Computed values

[DFT-PBEsol] Cl₄MgZn (#65): theoretical energy band gap = 3.16 eV
[DFT-PBE] ZnAl2Se4 (Ama2): theoretical energy band gap = 1.60 eV; vs experiment: ZnAl2Se4 (I-4): band gap = 3.52 eV (at 13 K, by optical spectroscopy, on a single crystal)